Simulation summary

According to PBEsol, SrNi2Al (No. 166) has a bulk modulus of 70 GPa.
At the optPBE-vdW level, In4As3Sb (No. 160) (remark: without LO-TO splitting) shows a highest Γ-point phonon frequency of 200 cm^-1.
At the GW (G0W0 from HSE06) level, wurtzite BP (+3% uniaxial strain along [11-20]) shows a theoretical min. direct gap of 3.532 eV. In experiments on BP (F-43m), the smallest direct gap is 4.25 eV (film, photo- and electroreflectance).
According to r2SCAN+D3(BJ)-ATM, Na3YP2O8 (No. 12) (remark: doubtful: it includes the strain energy of another functional's geometry) has a formation energy from the elements of -2.81 eV atom⁻¹.
According to PBEsol+DMFT, CaIrRuSi2 (No. 119) has a largest lasting magnetic moment of any d shell in the paramagnetic regime of 0.071 μB, a largest instantaneous d-electron local moment of 1.384 μB and a mass enhancement factor of 1.048.
According to HSE06, MoRu3Cu2 (P4/mmm) has a formation energy from the elements of 0.38 eV atom⁻¹.
At the r2SCAN+D3(BJ) level, ScCuS2 (P-421m) shows a theoretical min. direct gap of 1.102 eV. When ScCuS2 (P3m1) is measured, the smallest direct gap is 2.3 eV (optical absorption).
At the rVV10 level, MgTe (No. 166) shows an average volume per atom of 33.4 Å3/atom. In experiments on MgTe (P63mc), the volume is 33.00 Å³/atom (diffraction).
According to PET-OMAD-S (machine-learned potential), ZnAu3 (No. 221) has a lowest optical-branch frequency at the BZ center (negative for an imaginary mode) of 68.87 cm^-1.
According to r2SCAN, NiS2 (No. 58) has a formation energy from the elements of -0.33 eV atom⁻¹. As measured, NiS2 (cubic, Pa-3) has a formation enthalpy of -131.38 kJ/mol (298.15 K).
At the r2SCAN level, T′-phase La2CuO4 shows an a of 3.991 Å, a c of 12.62 Å, a ρ_calc of 6.695 g/cm^3, a nearest-neighbor distance averaged over all atoms of 2.211 Å, a minimum first-shell coordination distance d_min of Cu of 1.996 Å and a longest center-to-vertex distance in the Cu coordination polyhedron of 1.996 Å. When La2CuO4 (I4/mmm) is measured, a = 3.81, c = 13.18 Å (tetragonal). When La2CuO4 (Cmce) is measured, the density is 7.03 g/cm³ (single crystal, annealed in N2).
At the HSE06 level, NiPtF6 (R-3) shows a maximum phonon frequency at Γ (simulation cell) of 641.2 cm^-1 and a maximum local spin moment of 1.804 μB.
According to HISS, In3Ga2Sb3Te3 (No. 25) has an average volume per atom of 33.6 Å3/atom.
At the PET-OMat-S (machine-learned potential) level, LiMgHgBi (No. 216) shows a polycrystalline P-wave velocity of 2.699 km s⁻¹, a polycrystalline shear wave velocity of 1.277 km s⁻¹ and a Debye temperature ΘD from the average sound velocity of 149.9 K.
According to PBEsol, Mg2HgZnSe4 (R3m) (remark: without LO-TO splitting) has a highest Γ-point phonon frequency of 313 cm^-1.
At the r2SCAN level, Ta2Pt (No. 129) shows an average volume per atom of 17.1 Å3/atom.
At the LDA level, SnO (No. 31) (+2.4% shear strain between [100] and [001]) shows a lowest optical-branch frequency at the BZ center (negative for an imaginary mode) of 99.96 cm^-1.
According to HSE06, Ga2O3 (Pbcn) (-0.5% biaxial strain in the (010) plane) has an average volume per atom of 9.3 Å3/atom. Experimentally, unstrained Ga2O3 (C2/m) has a volume of 10.44 Å³/atom (273 K, diffraction).
At the r2SCAN+rVV10 level, InGa4P5 (I-4) shows a formation energy from the elements of -0.47 eV atom⁻¹.
According to PBEsol, NaAlSnTe4 (I-4) (remark: doubtful) has an εs of 10.8.
At the r2SCAN level, In3Al2P5 (No. 119) (+2% biaxial strain in the (001) plane) shows a strain energy of 6.178 meV per atom and a mean in-plane stress σ∥ (positive = tensile) of 2.063 GPa.
At the HSE06 level, Ca3AgIn2 (No. 123) shows a DOS near EF (about ±0.4 eV) of 0.445 states/eV per atom.
At the optB86b-vdW level, VF2Cl2 (No. 13) (at 4.5 GPa) shows a theoretical band-gap energy of 0.00 eV.
At the BLYP+D3 level, cubic Ca2Sn (Fm-3m) shows an average volume per atom of 34.5 Å3/atom.